Within DFT-PBEsol, Ba₂BiCaNa₃P₂ in Amm2 (remark: doubtful) is found to have a static dielectric constant of 27.0. At₃Ba₄BrH₄ in I4mm was studied in DFT-PBEsol, where its theoretical smallest direct gap equals 2.548 eV. Al₂La₆NO in Fm3̄m was studied in PET-OMAD-S (machine-learned potential) (remark: without LO-TO splitting), where its highest zone-center phonon equals 348 cm⁻¹. Within DFT-HSE06, Pd₂TaV in P4mm is found to have a density of states within about 0.4 eV of the Fermi level of 0.621 states/eV per atom, a highest zone-centre vibration of the computed cell of 273.8 cm⁻¹ and an energy of mixing from TaPd and VPd in the P4/nmm structure of 16.50 meV/atom. GeV₇ in Pm3̄ was studied in DFT-PBEsol, where its volume equals 13.0 Å³ per atom. Within PET-MAD-S 1.6 (machine-learned potential), Al₂Pd in Fm3̄m (remark: without LO-TO splitting) is found to have a highest zone-center phonon of 273 cm⁻¹. Within DFT-r2SCAN, ScPt2Ni in P4/mmm (remark: without LO-TO splitting) is found to have a highest zone-center phonon of 261 cm⁻¹. Within DFT-HSE06, CdMgTe₃Zn in R3m is found to have a theoretical band gap of 1.93 eV. Zr2VIn in P4/mmm was studied in DFT-HSE06, where its density of states within about 0.2 eV of the Fermi level equals 0.758 states/eV per atom, its mean Fermi velocity equals 3.726 10⁵ m/s, its shear modulus (Hill average) equals 34.46 GPa, its Young's modulus (Hill average) equals 93.75 GPa, its elastic constant C11 equals 155.3 GPa and its elastic constant C12 equals 103.2 GPa. Al₃GaN₄ in Cm (-1.5% biaxial strain in the (001) plane) was studied in DFT-PBEsol, where its theoretical band gap equals 3.54 eV. As measured, Al0.75Ga0.25N (alloy, wurtzite, P63mc) has a band gap of 5.25 eV (film, 300 K, deep-UV photoluminescence). Within GAM, Al₂NP in P4/mmm is found to have a theoretical band gap of 0.00 eV. Within DFT-r2SCAN, Ni₂RhZn₃ in P4/mmm is found to have a formation energy of -0.32 eV per atom. Within DFT-r2SCAN, AuBa₂P in Fm3̄m (+0.75% biaxial strain in the (111) plane) is found to have a static dielectric constant of 33.3. BeS in P-3m1 was studied in HSE06+D3(BJ), where its theoretical smallest direct gap equals 5.781 eV. Within SOGGA11, Sc2RuNi in Fm-3m is found to have a lowest optical phonon at the zone centre (negative if imaginary) of 149.5 cm⁻¹. La3ZnIn2 in P4/mmm was studied in DFT-PBEsol, where its formation energy equals -0.44 eV per atom.